MnCuGa intermetallic in P63/mmc by DFT-r2SCAN -> lattice constant a 4.162 Å, lattice constant c 5.433 Å, density 7.669 g/cm³, mean distance to the nearest neighbour 2.507 Å, shortest distance between two atoms 2.403 Å
PtPdNi2 intermetallic in Cm by DFT-r2SCAN -> lattice constant a 4.659 Å, lattice constant b 2.690 Å, lattice constant c 8.588 Å
lithium tin selenide (Li2Sn2Se3) in P-1 by DFT-r2SCAN -> lattice constant a 4.294 Å, lattice constant b 6.738 Å, lattice constant c 7.098 Å
Ruddlesden-Popper Ba2SnO4, Cu_Sn defect, 1 out of 5 by DFT-r2SCAN -> lattice constant a 4.137 Å, lattice constant c 13.21 Å, mean distance from the doped site to its 6 nearest neighbours 1.995 Å, change in volume per atom -1.800 %
ordered AgBr0.75I0.25 in I-42m by DFT-r2SCAN -> lattice constant a 6.327 Å, lattice constant c 12.63 Å
HfS2Cl2, Te_Cl defect in a sheet, 1 out of 12 by DFT-HSE06 -> lattice constant a 6.444 Å, lattice constant b 11.80 Å, height between the outermost atoms 3.960 Å, mean distance from the doped site to its 2 nearest neighbours 2.950 Å, change in area per atom 1.132 %
cesium lanthanum copper selenide (CsLa2CuSe4) in Cmcm, P_Se defect (next to 1 Cu), 1 out of 16 by DFT-r2SCAN -> lattice constant a 4.328 Å, lattice constant b 15.18 Å, lattice constant c 14.84 Å, mean distance from the doped site to its nearest neighbour 2.275 Å, change in volume per atom -0.134 %
WTiSi3C5 in P3m1 by DFT-r2SCAN -> lattice constant a 3.129 Å, lattice constant c 13.47 Å
BeZnGe2As4 in I-4 by DFT-r2SCAN -> lattice constant a 5.530 Å, lattice constant c 11.05 Å
hafnium vanadium oxide (HfV2O7) in Pa-3, In_Hf defect, 1 out of 4 by DFT-r2SCAN -> lattice constant a 8.903 Å, mean distance from the doped site to its 6 nearest neighbours 2.127 Å, change in volume per atom 1.011 %
rhombohedral BaBiO3, Au_Bi defect (site 2 of 2), 1 out of 6 by DFT-r2SCAN -> lattice constant a 6.130 Å, lattice constant c 14.89 Å, mean distance from the doped site to its 6 nearest neighbours 2.061 Å, change in volume per atom -2.578 %
cesium uranium bromide (Cs2UBr6) in Fm-3m by DFT-PBEsol -> lattice constant a 11.00 Å; vs experiment: a = 11.07 Å (X-ray powder diffraction)